Calculated properties

| compound | symmetry | theory | average plasma frequency (r2SCAN) [eV] | measured |
|---|---|---|---|---|
| Sb1 Sn4 Te7 | P3̄m1 | r2SCAN, from the Fermi surface | 2.86 | - |
| Sb3 Te4 | R3̄m | r2SCAN, from the Fermi surface | 5.47 | - |
| Ir1 Sc3 | Cmcm | r2SCAN, from the Fermi surface | 2.57 | - |
| 3R-TaS2 | R3m | r2SCAN, from the Fermi surface | 2.99 | TaS2 (P63/mmc): plasma energy = 2.98 eV (roughly, in the basal plane, from the integrated optical conductivity, on a single crystal) |
| CaInTe2 | P-3m1 | r2SCAN, from the Fermi surface | 2.05 | - |
| 1T-SiTe2 | P-3m1 | r2SCAN, from the Fermi surface | 3.54 | - |
| In2 Ti1 | P6/mmm | r2SCAN, from the Fermi surface | 4.13 | - |